DFT results

cubic perovskite barium ruthenate [Pm-3m], under +1.5% shear between [110] and [001] | DFT (PBEsol) | net spin moment 0.2 μB per atom; vs observed: unstrained BaRuO3 (3C cubic perovskite, Pm-3m): saturation moment per atom = 0.16 μB